compound, space group, system, method, remark, result, observed
LuMg5, #123, -, DFT-PBEsol, -, density of states within about 0.2 eV of the Fermi level 0.488 states/eV per atom, -
Co4ZnGaN2, P-6m2, -, DFT-PBEsol, -, density of states within about 0.2 eV of the Fermi level 0.500 states/eV per atom; shear modulus (Hill average) 75.47 GPa; Young's modulus (Hill average) 201.5 GPa; elastic constant C11 283.4 GPa; elastic constant C12 163.7 GPa; elastic constant C13 142.3 GPa, -
Sn2MnZr6, #189, at 8 GPa, DFT (LDA), -, density of states within about 0.2 eV of the Fermi level 1.067 states/eV per atom, -
MgLa2Cu3Al4, P-4m2, -, r²SCAN+SOC, doubtful, density of states within about 0.2 eV of the Fermi level 0.626 states/eV per atom, -
ZnNi2AgSc4, #166, -, WC, -, density of states within about 0.2 eV of the Fermi level 0.763 states/eV per atom, -
TaHf8, #139, -, DFT-r2SCAN, -, density of states within about 0.2 eV of the Fermi level 1.331 states/eV per atom, -
CdMoF6, R-3, on the lattice of MgMoF6, DFT-r2SCAN, "doubtful: the run may have ended in a false, metastable or unconverged electronic or spin state", density of states within about 0.2 eV of the Fermi level 0.746 states/eV per atom; spin polarisation near the Fermi level 100 %, -
moncheite (PtTe2), -, "+2% biaxial strain in the (0001) plane, other dimensions held", HSE12s, -, density of states within about 0.2 eV of the Fermi level 0.335 states/eV per atom; mean Fermi velocity 4.915 10⁵ m/s, -
MnAgF3, #221, on the lattice of AgZnF3, LDA (VWN), -, density of states within about 0.2 eV of the Fermi level 0.205 states/eV per atom; spin polarisation near the Fermi level 68.19 %; largest spin moment on one atom 4.091 μB, -
CuY3Se6, #2, +2% uniaxial strain along [001], DFT-PBEsol, -, "density of states within about 0.2 eV of the Fermi level 0.239 states/eV per atom; energy relative to the unstrained cell 1.661 meV/atom; uniaxial stress, positive in tension 0.993 GPa", -
TaZr2S5Te, #8, -, r²SCAN+D3(BJ), doubtful, density of states within about 0.2 eV of the Fermi level 0.389 states/eV per atom, -
CrNa3O4, #121, -, DFT-PBEsol, -, density of states within about 0.2 eV of the Fermi level 0.525 states/eV per atom; spin polarisation near the Fermi level 100 %; largest spin moment on one atom 0.885 μB, -
CuIrNb2Ti2, #123, -, DFT-r2SCAN, -, density of states within about 0.2 eV of the Fermi level 0.883 states/eV per atom, -
C15 Fe2Zr, -, -, DFT-PBEsol, -, density of states within about 0.2 eV of the Fermi level 0.891 states/eV per atom; spin polarisation near the Fermi level -19.25 %; largest spin moment on one atom 1.712 μB, "ordered moment = 2.11 μB (single crystal, for Fe, 4.2 K, polarized and unpolarized neutron diffraction)"
δ-WN, -, +4.5% uniaxial strain along [0001], r²SCAN-L, -, "density of states within about 0.2 eV of the Fermi level 0.568 states/eV per atom; mean Fermi velocity 6.672 10⁵ m/s; energy relative to the unstrained cell 30.66 meV/atom; uniaxial stress, positive in tension 22.43 GPa", -
Ni2VTe6, #12, at 3 GPa, r²SCAN+D3(BJ), -, density of states within about 0.2 eV of the Fermi level 0.376 states/eV per atom; spin polarisation near the Fermi level 24.46 %; largest spin moment on one atom 1.935 μB, -